1. B27-titanium monoboride: v2-sregTM DOS within ~0.4 eV of E_F 0.522 states/eV per atom
2. Ti2MoC2Si [P-6m2]: PBEsol lowest Γ-point phonon frequency excluding acoustic modes (imaginary reported as negative) 83.53 1/cm, ρ_ph(300 K) in the ab plane 41.07 μΩ-cm, c-axis resistivity due to electron-phonon scattering at 300 K 83.56 μΩ-cm, electron-phonon coupling constant λ 0.922, conduction-electron mean free path at 300 K 3.722 nm
3. Mg2SeS [P4/nmm], 4 + 4 superlattice: PET-OMat-S (machine-learned potential) volume per atom 19.4 Å^3/atom
4. cobalt digermanide [I4/mcm]: RPA@r²SCAN E_form -0.03 eV per atom
5. Mg5HgSe4Te2 [P3m1]: LDA m_e* 0.11 m0
6. Fe3PbSb2 [P-6m2]: PBEsol elastic stiffness constant C13 48.98 GPa, elastic stiffness constant C33 139.1 GPa, elastic stiffness constant C44 45.00 GPa, maximum local spin moment 2.200 μB, Voigt-Reuss-Hill Poisson ratio ν_VRH 0.284, longitudinal acoustic velocity (polycrystalline average) 3.988 km s⁻¹
7. Ag5Pd [P-62m], on the lattice of Ag5In: SG4 DOS within ~0.2 eV of E_F 0.300 states/eV per atom
8. V2Sn [I4/mmm], at 3 GPa: MACE-MPA-0 (machine-learned potential) volume per atom 15.7 Å^3/atom
9. tetraarsenic triselenide [R-3m], at 4.5 GPa: MACE-MPA-0+D3(BJ) (machine-learned potential) (remark: without LO-TO splitting) maximum zone-center phonon frequency (no LO-TO splitting) 246 1/cm
10. Be8SeO7 [P3m1]: vdW-DF3-opt2 alloy formation enthalpy from the P63mc parent compounds BeO and BeSe 240.8 meV atom⁻¹
11. KNaSnF6 [P312], on the lattice of KNaTiF6: r²SCAN+SOC calculated bandgap energy 6.63 eV
12. BaCaSn3O8 [Cm]: B3LYP calculated minimum vertical band gap 4.596 eV
13. manganese [R-3m], at 10 GPa: r²SCAN-L volume per atom 10.3 Å^3/atom; vs measured: Mn (I-43m) at ambient pressure: volume 12.20 Å³/atom (diffraction)
14. YCu2GeAs [I4mm], on the lattice of YRu2GeAs: HSE06 calculated bandgap energy 0.00 eV
15. TaWV2S8 [P3m1]: r²SCAN+D3(BJ) E_form -1.11 eV per atom
16. Mg2ZnSSe2 [P3m1], on the lattice of Cd2ZnSSe2: M06-SX calculated bandgap energy 2.85 eV